DFT results

Crystal; Symmetry; System; Method; Remark; Highest optical phonon frequency at Γ [cm⁻¹]; lab value
gamma-Ge3N4; Fd-3m; +1.5% uniaxial strain along [111]; DFT-PBEsol; without LO-TO splitting; 812; unstrained Ge3N4 (Fd-3m): highest zone-centre phonon 856 cm⁻¹ (powder, Raman spectroscopy)